Simulation summary

compound  space group  case  functional  remark  result  expt.
wurtzite GaAs  -  point defect Al$_{\mathrm{Ga}}$, 1 out of 24  PBE  -  lattice constant a 4.063 Å; lattice constant c 6.697 Å; mean distance from the doped site to its 4 nearest neighbours 2.484 Å; change in volume per atom -0.072 %  -
rhombohedral GeIn$_2$Te$_4$  R3m, #160  -  r²SCAN+rVV10  -  volume 29.9 Å³ per atom  -
orthorhombic WMo (001) surface  Imma, #74  4.4 Å thin film  PBEsol  -  density of states within about 0.2 eV of the Fermi level 0.861 states/eV per atom  -
trigonal HgMg$_3$S$_3$Se (11$\bar{2}$0) surface  P3m1, #156  6.2 Å thin film  PBE  -  electron affinity 3.78 eV  -
barite-type KO$_4$Cl  -  -  PBEsol  -  lattice constant a 8.831 Å; lattice constant b 5.653 Å; lattice constant c 7.265 Å; density 2.538 g/cm³; mean distance to the nearest neighbour 1.689 Å; shortest distance between two atoms 1.453 Å  a = 8.768, b = 5.624, c = 7.204 Å (120 K, diffraction, on the paper's own axes), density = 2.52 g/cm³ (rhombic, 283 K)
trigonal Si$_2$SnGe  P31m, #157  -  PET-MAD-S 1.6 (machine-learned potential)  -  bulk modulus 68 GPa  -
Cu2BrI  P3m1  -  PBEsol  -  lattice constant a 4.078 Å; lattice constant c 6.680 Å; density 5.764 g/cm³; mean distance to the nearest neighbour 2.464 Å; mean distance from Br to its 4 nearest neighbours 2.461 Å  -
Ga$_2$AlNP$_2$  -  (010)-oriented film, ~7 Å thick, indexed on the ordered crystal's axes, outermost P replaced by Sb  SCAN  -  electron affinity 3.62 eV  -
AuGa  Pnma  (001) surface, 6.3 Å film  PBEsol  -  density of states within about 0.2 eV of the Fermi level 0.332 states/eV per atom  -
hawleyite (CdS)  -  (110) facet, 4.1 Å thin film  WC  -  ionization potential 5.91 eV  CdS (phase not stated): ionisation energy = 6.7 eV (single crystal, (110) face, 1x1 surface)
orthorhombic PAsO$_4$  Pnma, #62  atomically thin sheet, 3L  LDA  -  electron affinity 5.00 eV  -
MgFe2O4  Imma  Zn substituting for Mg, 1 in 4  r2SCAN  -  net spin moment of the cell 0.000 μB; largest spin moment on one atom 4.082 μB  -
rhombohedral Ce$_2$NAs  R$\bar{3}$m, #166  -  PET-OMat-S (machine-learned potential)  -  volume 20.7 Å³ per atom  -
orthorhombic PtNiGe$_2$ (100) surface  Pmn2$_1$, #31  5.3 Å thin film  LDA  -  surface energy 1.63 J/m²  -
trigonal AlGa$_3$N$_2$P$_2$  P3m1, #156  point defect Al$_{\mathrm{Ga}}^{0}$ (site 1 of 3), +2.4% biaxial (0001) strain, 32-atom supercell, elemental reference states  PET-OMAD-S (machine-learned potential)  -  defect formation energy -1.09 eV  -
ThCr2Si2-type LaPd$_2$As$_2$  -  -  PBEsol  -  density of states within about 0.4 eV of the Fermi level 0.340 states/eV per atom  -
hexagonal WS$_2$  P6$_3$/mmc, #194  point defect Ga$_{\mathrm{W}}$, 12.5% Ga-doped  HSE06  -  calculated gap between filled and empty levels 0.000 eV  -
CoRuSi4  P4/mmm  -  PBEsol  -  density of states within about 0.4 eV of the Fermi level 0.428 states/eV per atom  -
trigonal Hf$_2$SnS$_6$  P$\bar{3}$m1, #164  point defect Sn$_{\mathrm{S}}^{0}$ (site 3 of 3), 36-atom simulation cell  r²SCAN+D3(BJ)  -  mean outward shift of the defect site's first shell of neighbours 0.096 Å; largest shift of a host atom 0.098 Å  -
trigonal VS$_2$  P$\bar{3}$m1, #164  atomically thin sheet, 1L nanosheet  LDA  -  density of states within about 0.2 eV of the Fermi level 0.787 states/eV per atom  -
Ag2HgSiTe4  I-42m  (100) surface, 15.7 Å film  r2SCAN  -  electron affinity 4.81 eV  -
monoclinic Al$_4$GeO$_8$ (001) surface  C2/m, #12  15.2 Å thin film  AM05  -  calculated smallest direct gap 1.758 eV  -
CrTaO4  Pmn21  (100) surface, 4.5 Å film  WC  doubtful: it includes the strain energy of another functional's geometry  surface energy 1.65 J/m²  -
GeSb2Se4  -  sheet  vdW-DF2  doubtful  ionization potential 4.96 eV  -
Ga5AsSb4  Imm2  (100) surface, 4.3 Å film  PBE  -  mean distance to the nearest neighbour 2.569 Å; distance between the film's outermost nuclei 2.955 Å; shortest distance between two atoms 2.439 Å  -
tetragonal InGaAl2N4  I-4  (100) facet, 9.1 Å film  r²SCAN+D3(BJ)-ATM  -  ionization potential 5.05 eV  -
chalcopyrite LiGaTe2  I-42d  Cd substituting for Ga, 1 in 10  PBEsol  -  substitution energy 0.93 eV  -
tetragonal Tl$_4$In$_3$GaSe$_8$  P$\bar{4}$2m, #111  -  PET-OMAD-S (machine-learned potential)  -  shear modulus (Hill average) 13.27 GPa; Young's modulus (Hill average) 34.36 GPa; highest zone-centre vibration of the computed cell 239.8 cm⁻¹; energy of mixing from TlInSe2 and TlGaSe2 in the I4/mcm structure 3.276 meV/atom; Poisson's ratio (Hill average) 0.295; longitudinal speed of sound in a polycrystal 2.511 km/s  -
rhombohedral ZnCdTi3O8  R3m  -  MACE-MPA-0 (machine-learned potential)  -  highest zone-centre vibration of the computed cell 701.9 cm⁻¹; energy of mixing from Zn2Ti3O8 and Cd2Ti3O8 in the R-3m structure 16.89 meV/atom  -
rhombohedral TaS$_2$  R$\bar{3}$m, #166  atomically thin sheet, 2L  optB88-vdW  doubtful: it includes the strain energy of another functional's geometry  cleavage energy 0.39 J/m²  -
trigonal Al$_3$PAsSb  P3m1, #156  point defect Al$_{\mathrm{Sb}}^{0}$, vs. pure elements, 24 atoms/cell  PBEsol  doubtful  defect formation energy 1.76 eV  -
tetragonal IrPtCu$_2$Al$_8$  P422, #89  -  PBEsol  -  density 6.685 g/cm³; mean distance to the nearest neighbour 2.536 Å; lattice constant a 6.062 Å; lattice constant c 4.936 Å; mean distance from Pt to its 10 nearest neighbours 2.587 Å; mean distance from Ir to its 10 nearest neighbours 2.550 Å  -